DFT results

We ran hybrid DFT (HSE06) on La$_{2}$Bi$_{4}$O$_{9}$ (C2, monoclinic) and found that its electronic permittivity is 5.16, its refractive index is 2.27, its birefringence is 0.076, its reflectance below the gap is 0.151 and its electronic polarisability is 35.1 Å³ per formula unit.

When LaAlTeO$_{6}$ (P$\bar{3}$1c, trigonal) is calculated with DFT (r2SCAN), the electronic permittivity is 3.53, the ionic permittivity is 10.1, the refractive index is 1.88, the birefringence is 0.018, the reflectance below the gap is 0.093 and the electronic polarisability is 12.7 Å³ per formula unit.

When La$_{2}$NiGeO$_{6}$ (P2$_{1}$/c, monoclinic) is calculated with r2SCAN+U and HSE06, the electronic permittivity is 4.45, the ionic permittivity is 17.9, the refractive index is 2.11, the birefringence is 0.031, the reflectance below the gap is 0.127 and the electronic polarisability is 15.1 Å³ per formula unit.

We ran r2SCAN and r2SCAN+rVV10 on TlI-type thallium(I) bromide and found that its electronic permittivity is 5.37, its ionic permittivity is 14.1, its refractive index is 2.32, its birefringence is 0.144, its reflectance below the gap is 0.158 and its electronic polarisability is 9.26 Å³ per formula unit. When TlBr (CsCl type, Pm-3m) is measured, the refractive index is 2.384 (at 650 nm). When TlBr (Pm-3m) is measured, the electronic permittivity is 5.4 (from n squared).

When indium(III) selenide (I4$_{1}$md, tetragonal) is calculated with hybrid DFT (HSE06), the electronic permittivity is 5.10, the refractive index is 2.26, the birefringence is 0.058, the reflectance below the gap is 0.149 and the electronic polarisability is 22.9 Å³ per formula unit. In experiments on In2Se3 (phase not stated), the electronic permittivity is 9.53.

We ran hybrid DFT (HSE06) on C5H9ErN2O8 (C2221) and found that its electronic permittivity is 2.43, its refractive index is 1.56, its birefringence is 0.067, its reflectance below the gap is 0.048 and its electronic polarisability is 19.2 Å³ per formula unit.

When inverse spinel cobalt gallate (Imma, orthorhombic) is calculated with hybrid DFT (HSE06), the electronic permittivity is 3.90, the refractive index is 1.98, the birefringence is 0.020, the reflectance below the gap is 0.107 and the electronic polarisability is 8.43 Å³ per formula unit. Experimentally, CoGa2O4 (spinel, Fd-3m) has a refractive index of 2.212 (single crystal, at 300 nm, ellipsometry).

When silver aluminium selenide (P4$_{2}$/m, tetragonal) is calculated with r2SCAN and r2SCAN+rVV10, the electronic permittivity is 4.68, the ionic permittivity is 1.80, the refractive index is 2.16, the birefringence is 0.151, the reflectance below the gap is 0.135 and the electronic polarisability is 14.8 Å³ per formula unit. Experimentally, AgAlSe2 (chalcopyrite, I-42d) has a refractive index of 2.47.

We ran DFT (r2SCAN) on Ba3Bi2TeO9 (P-3c1) and found that its electronic permittivity is 5.01, its ionic permittivity is 28.9, its refractive index is 2.24, its birefringence is 0.069, its reflectance below the gap is 0.146 and its electronic polarisability is 33.8 Å³ per formula unit.

We ran DFT (r2SCAN) on Na$_{5}$H$_{7}$Se$_{4}$O$_{18}$ (P$\bar{1}$, triclinic) (remark: has imaginary modes) and found that its electronic permittivity is 2.43, its refractive index is 1.56, its birefringence is 0.065, its reflectance below the gap is 0.048, its electronic polarisability is 30.8 Å³ per formula unit and its highest polar longitudinal frequency is 3651 cm-1.

We ran hybrid DFT (HSE06) on Sr$_{7}$CaTi$_{8}$O$_{24}$ (Pm$\bar{3}$m, cubic) and found that its electronic permittivity is 5.07, its refractive index is 2.25, its birefringence is 0.000, its reflectance below the gap is 0.148 and its electronic polarisability is 65.2 Å³ per formula unit.

When Ba$_{5}$Sc$_{6}$O$_{14}$ (Cmc2$_{1}$, orthorhombic) is calculated with DFT (r2SCAN), the electronic permittivity is 3.43, the ionic permittivity is 9.56, the refractive index is 1.85, the birefringence is 0.014, the reflectance below the gap is 0.089 and the electronic polarisability is 49.1 Å³ per formula unit.

We ran DFT (r2SCAN) on La$_{3}$SbO$_{3}$ (C2/m, monoclinic) and found that its electronic permittivity is 8.02, its ionic permittivity is 19.2, its refractive index is 2.83, its birefringence is 0.608, its reflectance below the gap is 0.229 and its electronic polarisability is 26.0 Å³ per formula unit.

When Sr$_{2}$Ag$_{2}$NiO$_{2}$Se$_{2}$ (I4/mmm, tetragonal) is calculated with hybrid DFT (HSE06), the electronic permittivity is 6.23, the refractive index is 2.50, the birefringence is 0.172, the reflectance below the gap is 0.183 and the electronic polarisability is 24.7 Å³ per formula unit.

When Cu2O(PO4) (Pnnm) is calculated with hybrid DFT (HSE06), the electronic permittivity is 5.85, the refractive index is 2.42, the birefringence is 0.707, the reflectance below the gap is 0.172 and the electronic polarisability is 14.2 Å³ per formula unit.

When CuInO(PO$_{4}$) (Pnma, orthorhombic) is calculated with hybrid DFT (HSE06), the electronic permittivity is 3.30, the refractive index is 1.82, the birefringence is 0.070, the reflectance below the gap is 0.084 and the electronic polarisability is 9.83 Å³ per formula unit.

When K$_{3}$NaTh$_{2}$O$_{6}$ (C2/c, monoclinic) is calculated with hybrid DFT (HSE06), the electronic permittivity is 3.07, the refractive index is 1.75, the birefringence is 0.107, the reflectance below the gap is 0.075 and the electronic polarisability is 20.8 Å³ per formula unit.

We ran r2SCAN and r2SCAN+rVV10 on Ca$_{3}$PCl$_{3}$ perovskite and found that its electronic permittivity is 4.07, its ionic permittivity is 5.00, its refractive index is 2.02, its birefringence is 0.000, its reflectance below the gap is 0.114 and its electronic polarisability is 21.8 Å³ per formula unit.

When MnTiVSe2S2 (Cm) is calculated with r2SCAN and PBEsol+U, the electronic permittivity is 17.6, the ionic permittivity is 9.33, the refractive index is 4.19, the birefringence is 1.238, the reflectance below the gap is 0.378 and the electronic polarisability is 27.2 Å³ per formula unit.

We ran hybrid DFT (HSE06) on CaCu$_{2}$F$_{9}$ (P321, trigonal) and found that its electronic permittivity is 14.1, its refractive index is 3.75, its birefringence is 0.479, its reflectance below the gap is 0.335 and its electronic polarisability is 29.1 Å³ per formula unit.

We ran hybrid DFT (HSE06) on hexagonal RbMnCl3 (P63/mmc) and found that its electronic permittivity is 2.93, its refractive index is 1.71, its birefringence is 0.018, its reflectance below the gap is 0.069 and its electronic polarisability is 12.1 Å³ per formula unit. As measured, RbMnCl3 (P63/mmc) has a refractive index of 1.712 (at 589 nm, greatest principal value).

We ran hybrid DFT (HSE06) on InTa(PO$_{4}$)$_{2}$ (C2/m, monoclinic) and found that its electronic permittivity is 3.11, its refractive index is 1.76, its birefringence is 0.016, its reflectance below the gap is 0.076 and its electronic polarisability is 18.7 Å³ per formula unit.

We ran DFT (r2SCAN) on HfZrSi$_{2}$O$_{8}$ (I$\bar{4}$m2, tetragonal) and found that its electronic permittivity is 3.79, its ionic permittivity is 8.20, its refractive index is 1.95, its birefringence is 0.052, its reflectance below the gap is 0.103 and its electronic polarisability is 15.0 Å³ per formula unit.

We ran DFT (r2SCAN) on Mg3TeO6 (R-3) and found that its electronic permittivity is 3.12, its ionic permittivity is 5.58, its refractive index is 1.77, its birefringence is 0.014, its reflectance below the gap is 0.077 and its electronic polarisability is 10.9 Å³ per formula unit.

When Y$_{5}$Ru$_{2}$O$_{12}$ (C2/m, monoclinic) is calculated with r2SCAN and HSE06, the electronic permittivity is 5.27, the ionic permittivity is 9.74, the refractive index is 2.29, the birefringence is 0.693, the reflectance below the gap is 0.154 and the electronic polarisability is 34.9 Å³ per formula unit.

We ran r2SCAN+U on LaCoTeO$_{6}$ (P312, trigonal) and found that its electronic permittivity is 4.28, its ionic permittivity is 9.17, its refractive index is 2.07, its birefringence is 0.153, its reflectance below the gap is 0.121 and its electronic polarisability is 14.5 Å³ per formula unit.

We ran DFT (r2SCAN) on beta-zinc molybdate and found that its electronic permittivity is 5.46, its ionic permittivity is 14.3, its refractive index is 2.34, its birefringence is 0.237, its reflectance below the gap is 0.161 and its electronic polarisability is 9.33 Å³ per formula unit.

When MnC4H4O4·4H2O (P-1) is calculated with r2SCAN+U+rVV10 and HSE06, the electronic permittivity is 2.44, the ionic permittivity is 2.37, the refractive index is 1.56, the birefringence is 0.152, the reflectance below the gap is 0.048 and the electronic polarisability is 15.8 Å³ per formula unit.

When InNb2F11 (Ibam) is calculated with hybrid DFT (HSE06), the electronic permittivity is 2.40, the refractive index is 1.55, the birefringence is 0.049, the reflectance below the gap is 0.046 and the electronic polarisability is 19.3 Å³ per formula unit.

We ran hybrid DFT (HSE06) on Na$_{3}$Ca$_{2}$BiO$_{6}$ (Fddd, orthorhombic) and found that its electronic permittivity is 3.34, its refractive index is 1.83, its birefringence is 0.075, its reflectance below the gap is 0.086 and its electronic polarisability is 16.7 Å³ per formula unit.

We ran r2SCAN+U and HSE06 on Mg$_{2}$CoV$_{2}$O$_{8}$ (Cmce, orthorhombic) and found that its electronic permittivity is 3.87, its ionic permittivity is 5.39, its refractive index is 1.97, its birefringence is 0.098, its reflectance below the gap is 0.106 and its electronic polarisability is 16.7 Å³ per formula unit.

When cubic strontium fluoride (Fm$\bar{3}$m, cubic) is calculated with DFT (r2SCAN), the electronic permittivity is 2.16, the ionic permittivity is 4.48, the refractive index is 1.47, the birefringence is 0.000, the reflectance below the gap is 0.036 and the electronic polarisability is 3.23 Å³ per formula unit. Experiment gives it an electronic permittivity of 2.07 (on a single crystal) and a refractive index of 1.438 (single crystal, at 589 nm, undoped, refractometer).